First-principles data

formula	symmetry	theory	bulk elastic modulus [GPa]	experimental value
Mn2Fe3Al3 intermetallic	No. 71	r2SCAN	118	-
Cu3FeO3 (copper iron oxide)	No. 38	r²SCAN+U	111	-
Ti3Rh2 intermetallic	No. 123	r2SCAN	179	-
PtIn2 intermetallic	No. 225	r2SCAN	108	-
Rb2B4O7 (rubidium tetraborate)	No. 2	r2SCAN	49	-
Cl2Mn2Te	No. 119	r²SCAN+rVV10	25	-
MoCrSi4 (molybdenum chromium silicide)	No. 65	r2SCAN	213	-
Al2GeNiO6	No. 146	r²SCAN+U	240	-
MnNb12O11 (manganese niobium oxide)	No. 139	r2SCAN	237	-
Rh2GaB	P-3m1	r2SCAN	193	-
Fe3Rh3Pt2 intermetallic	No. 166	r2SCAN	230	-
CuScSnS3 (copper scandium tin sulfide)	No. 36	r²SCAN+rVV10	48	-
BaAl2S4 (barium thioaluminate)	No. 97	r2SCAN	36	-
γ-P3N5	Imm2	r2SCAN	146	bulk modulus 116 GPa (powder, synchrotron XRD in a diamond anvil cell to 32.6 GPa)
MnCoGa2 intermetallic	No. 123	r2SCAN	117	-
1T-hafnium ditelluride	No. 164	r²SCAN+rVV10	27	-
Ti2Fe2CuSb2	R3m	r2SCAN	112	-
Ti3BiN (titanium bismuth nitride)	No. 221	r2SCAN	139	-
HfMoFe5Al3 intermetallic	No. 12	r2SCAN	132	-
ZrTaN3	Ibca	r2SCAN	250	-
Fe5Co2Al7	Cmmm	r2SCAN	147	-
Na2TeO4 (sodium tellurate)	No. 60	r²SCAN+rVV10	76	-
Fe3Co4Sn	P4/mmm	r2SCAN	185	-
SrMg2RuH8 (strontium magnesium ruthenium hydride)	No. 164	r2SCAN	54	-